* Hf₂SiC (P4/mmm): PBE Debye temperature from elastic constants 399.3 K
* InAlPSb (Pmm2), same cell size and shape as InGaPSb: LDA Debye temperature from elastic constants 291.6 K
* omega-Zr (P6/mmm): PW91 Debye temperature from elastic constants 306.2 K [experiment: Debye temperature = 306.1 K (polycrystal, from elastic constants, from ultrasonic speeds at about 7-11 GPa)]
* zinc-blende CdTe (F-43m): PET-MAD-S 1.6 (machine-learned potential) Debye temperature from elastic constants 130.9 K [experiment: Debye temperature = 163 K (zinc blende, from elastic constants)]